Compound, Symmetry, System, Theory, Remark, Result, observed
Ag2CdGeTe4, No. 82, -, r²SCAN+rVV10, -, "αV/3 at 300 K (r2SCAN, full QHA) 5.7 ppm/°C; degree of cancellation of the positive thermal expansivity contribution by negative-γ phonon modes at T = 300 K (r2SCAN meta-GGA) 51 %", -
Zn12ZrGe5O24, No. 1, -, r²SCANh, -, ΔEf -1.87 eV/atom, -
Ba2La2Se5, No. 64, -, r²SCAN+rVV10, -, ΔEf -2.38 eV/atom, -
cubic BaTiO3, Pm-3m, "(100) surface, against: water", "HSE06, as a correction to r²SCAN+rVV10", from the mean of two faces 4.0 eV apart; the crystal distorts in a learned potential, IP (HSE06) 5.65 eV; EA (HSE06) 2.41 eV, BaTiO3 (P4mm): electron affinity = 3.82 eV
KSmTe2, No. 166, -, HSE06, 4f moments left out, total magnetic moment per atom 0.00 μ_B/atom, -
orthorhombic dysprosium orthoaluminate, -, -, r²SCAN+rVV10, 4f moments left out, total magnetic moment per atom 0.00 μ_B/atom, -
Hf3Ru3GeSb2 (10-10) surface, No. 189, -, r2SCAN, -, surface energy σ 1.57 J/m², -
Ag2HgGeTe2S2, No. 5, -, r2SCAN, -, calculated band gap Eg 0.57 eV, -
ZrRh2Si2, No. 139, -, r2SCAN, -, calculated band gap Eg 0.00 eV, -
cuprite red copper oxide, -, -, HSEsol, -, V/N 12.6 Å³/atom, volume = 12.96 Å³/atom (diffraction)
Fe5Ni4 (301) surface, No. 139, -, r2SCAN, -, ΔE_O* (r2SCAN) -0.946 eV, -
LiNbO3-type zinc tin trioxide, -, -, "r²SCAN+rVV10, averaged at 300 K", -, average hole effective mass 3.35 m_0, -
uranium nitride bromide (UNBr), No. 166, -, r²SCAN+D4, -, monolayer ionization potential 5.10 eV; work function difference ΔΦ between the two faces of a free-standing layer 0.00 eV; calculated band gap increase from bulk to freestanding monolayer 0.00 eV; areal magnetization of an isolated monolayer 31.4 μB per nm²; energy per unit area required to peel a layer from the bulk 13.1 meV/Å², -
alpha-CuV2O6, P-1, -, r²SCAN+U+rVV10, -, V/N 10.7 Å³/atom, -
ordered Hg0.5Cd0.5O, No. 166, -, HSE06, -, ΔEf -0.69 eV/atom, -
terbium diselenide (TbSe2), No. 129, -, r2SCAN, -, bulk modulus 83 GPa, -